rVV10 gives Te [P4₁, No. 76] (remark: without LO-TO splitting) a highest zone-center phonon of 146 cm⁻¹. Experiment gives Te (hexagonal (trigonal) tellurium, P3121) a highest zone-centre phonon of 141.1 cm⁻¹ (Raman).
PET-MAD-S 1.6 (machine-learned potential) gives BaPdHgGa [R3m, No. 160] (remark: without LO-TO splitting) a highest zone-center phonon of 158 cm⁻¹.
r²SCAN gives Zn₂Sb₂O₇ [C2/m, No. 12] (remark: without LO-TO splitting) a highest zone-center phonon of 930 cm⁻¹.
rVV10 predicts that Mo2SeTe3 [Pm] (remark: without LO-TO splitting) has a highest zone-center phonon of 292 cm⁻¹.